The (1 0 1̄) facet of KCuO₂ in C2/m was studied in r2SCAN+U (remark: perhaps lowered by a distortion), where its specific surface energy equals 0.29 J/m2.
Pt2GeP2S in P21 (temperature: 300, mass of: Ge, mass: 31.0) was studied in Boltzmann equation in PET-MAD, on a structure that the potential relaxed and DFT didn't, with Ge's mass set to 31, where its direction-averaged lattice thermal conductivity κ_lat at 300 K from the phonon BTE with a machine learning potential and one element's atomic mass altered equals 33.06 W/m-K, its phonon thermal conductivity κ_ph in the best heat-conducting direction at 300 K with the mass of one atomic species altered (Boltzmann transport, machine learning interatomic potential) equals 33.53 W/m-K, its smallest principal value of the MLIP-based BTE lattice thermal conductivity tensor at 300 K with the mass of one element artificially altered equals 32.36 W/m-K, its ratio of maximum to minimum directional lattice thermal conductivity at 300 K from the Boltzmann transport equation with a machine learning potential and a modified atomic mass for one element equals 1.04, its directionally averaged lattice thermal conductivity of the isotopically pure crystal at 300 K from the Boltzmann transport equation using a machine-learned interatomic potential, with a modified mass for one element equals 33.90 W/m-K and its average phonon linewidth-to-frequency ratio at 300 K from the Boltzmann transport equation using a machine-learned potential with the mass of one element altered equals 0.26 %.
Mg4Ti2O5N in P-3m1 was studied in r2SCAN, where its transparency bandwidth above the lowest plasmon energy equals 0.00 eV, its hyperbolic bandwidth equals 1.11 eV, its CIELAB chroma C*_ab equals 26, its L* colour parameter equals 69, its CIELAB red–green component equals 1 and its b* value equals 26.
Within r2SCAN, Sr₃Fe₂Nb₄O₁₁ in P4/mmm is found to have a K_0 of 183 GPa.
Pd2Pt in C2/m was studied in r2SCAN, intrinsic part, bands filled at 300 K, where its SHC for spin along the spin-current direction (r2SCAN) equals 421 ħ/e S/cm and its r2SCAN SHC equals 1449 ħ/e S/cm.
Within HSE06, ordered Sr₀.₅Ca₀.₅MnBiH in P4mm is found to have a volume per atom of 22.1 A^3/atom.
TlNbO₂F₂ in Pc was studied in r2SCAN+rVV10, where its K_0 equals 59 GPa.
Measurements on Si2O3Cl2 (R-3) find a volume of 20.34 Å³/atom (291 K, diffraction). Si2O3Cl2 in I213 was studied in r2SCAN, where its volume per atom equals 22.2 A^3/atom.
Ag₄Ni₂(TeO₆)(TeO₃) in Cm was studied in r2SCAN+U, where its total magnetic moment per atom equals 0.00 μB per atom.
Within HSE06, Cs₅SnBi₂P in P2₁/c is found to have a calculated band gap of 0.67 eV.
In₂SbTe in P4/mmm was studied in Meep, on r2SCAN+rVV10, where its image contrast of the mask's dense lines equals 93.3 % and its mask-induced best-focus difference between two pitches equals 12.3 nm.
Within r2SCAN, AgCoPtO₄ in Imma is found to have a shear modulus of 52 GPa and a tensile modulus of 141 GPa.
The (0 0 1) facet of TlCu₂Se₂ in I4/mmm was studied in r2SCAN, where its specific surface energy equals 0.21 J/m2.
Within r2SCAN+U, KV4O9 in Pc is found to have a ρ of 3.24 g/cm^3 and an energy relative to competing phases of 57 meV atom⁻¹.
MnFeNi₂B₄ in Pmm2 was studied in r2SCAN, where its orientationally averaged coefficient of linear thermal expansion α_L at 300 K from fully quasiharmonic r²SCAN calculations equals 8.4 10⁻⁶/K and its fraction of the positive contribution to thermal expansion canceled by modes with negative Grüneisen parameters at 300 K (r2SCAN) equals 0.00 %.
Within r2SCAN, Be₃TiO₅ in P2₁ is found to have a volume per atom of 8.1 A^3/atom.